Computed values

* SnCaC₂O₆ (R3̄): SCAN calculated E_g^dir 4.039 eV
* cubic CdKF₃, at the lattice parameters of RbCdF₃: MS-B86bl calculated E_g^dir 4.798 eV
* AlInAs₂ (P3m1), (112̄0) biaxial strain, ε = -2%: PBEsol calculated E_g^dir 0.635 eV
* Na3VSSe3 (R3m), on the lattice of Ag3VSSe3: r2SCAN calculated E_g^dir 1.925 eV
* In₂F₃ (C2/m), (001)-plane biaxial strain: +1.5%, cell clamped out of plane: PBEsol calculated E_g^dir 1.833 eV
* N (Immm), at 1.5 GPa: DD-r²SCANH calculated E_g^dir 13.96 eV [measured: N2 (Pa-3): optical gap = 8.5 eV (film, 6 K, VUV absorption)]
* vacancy-ordered double perovskite Cs2SnCl6 (Fm-3m): HSE03 calculated E_g^dir 3.764 eV [measured: optical gap = 4.89 eV (powder, diffuse reflectance)]
* InCaBr₃ (R3m), at the lattice parameters of CaInCl₃: r2SCAN calculated E_g^dir 3.795 eV
* Zr₅S₄Se₆ (P3m1): r²SCAN+rVV10 calculated E_g^dir 1.236 eV
* PbPtTi (F4̄3m): HSE06 (remark: doubtful: two programs disagree under PBEsol) calculated E_g^dir 2.043 eV
* C₅H₄Br₂OS₂ (C2/c), at a pressure of 1 GPa: DSH calculated E_g^dir 4.466 eV
* C16H14IN3Se2 (P1): TASK calculated E_g^dir 3.282 eV
* AlGa₂ScN₄ (Pm), shear strain of +6.75% between the [100] and [010] directions: r2SCAN calculated E_g^dir 3.027 eV
* CSe₂ (Cmce): optB88-vdW calculated E_g^dir 1.917 eV
* SiSn (I-4), +1.6% biaxial strain in the (001) plane: GW (G0W0@HSE06) calculated E_g^dir 1.365 eV
* Zn₂Cd₂Se₃Te (C2), (001) biaxial strain, ε = +0.5%: vdW-DF-cx calculated E_g^dir 0.791 eV
* C₁₇H₂₂B₁₀ (P1̄), at a pressure of 2 GPa: HSE06+D3(BJ) calculated E_g^dir 2.650 eV, hole effective mass m_h* harmonically averaged over directions 2.934 m₀
* C₈H₄N₂ (P2₁/c), at a pressure of 1 GPa: DD-RSH-CAM calculated E_g^dir 5.611 eV
* Al₂AuCuSe₄ (I4̄), at a pressure of 2 GPa: GW (G0W0@r²SCAN) calculated E_g^dir 1.634 eV
* AlIn₃P₃As (P3m1): r2SCAN calculated E_g^dir 1.069 eV
* CsAlS2 (C2/c), -2.25% uniaxial strain along [010]: HLE17 calculated E_g^dir 4.723 eV
* HgYCsSe₃ (Cmcm): AM05 calculated E_g^dir 1.439 eV [measured: band gap = 2.54 eV (orthorhombic, single crystal, (001) face, measured on (001) crystal face)]
* C₆H₈S₄ (P1), at a pressure of 4 GPa: HISS calculated E_g^dir 3.474 eV
* Sr2ZrTiO6 (Fm-3m): r2SCAN calculated E_g^dir 2.914 eV
* ZrHfGe₂O₈ (C2/m): HSEsol calculated E_g^dir 3.107 eV
* Sc6SiC2I6 (C2/m): rev-vdW-DF2 (remark: doubtful: the gap is so narrow that the bands may be crossed or inverted) calculated E_g^dir 0.489 eV
* Cs2KGaF6 (Fm-3m), +1% uniaxial strain along [001]: HSE06 calculated E_g^dir 8.454 eV, strain-induced change in total energy 0.201 meV/atom, uniaxial normal stress (compression negative) 0.532 GPa
* Sn2BiNbO6 (R3), +1.5% uniaxial strain along [11-20]: evGW@r²SCAN calculated E_g^dir 4.251 eV
* Bi2Te2ICl (P3m1): DD-RSH-CAM calculated E_g^dir 1.565 eV
* HgLi₂GeS₂Se₂ (Fmm2), (001) biaxial strain, ε = -1%: evGW0@r²SCAN calculated E_g^dir 2.786 eV
* CO2 (Pnma), at 2 GPa: HSE06+D3 calculated E_g^dir 8.625 eV, hole effective mass m_h* harmonically averaged over directions 3.301 m₀
* VNb₃O₈F₄ (Pmm2): evGW0@r²SCAN calculated E_g^dir 3.693 eV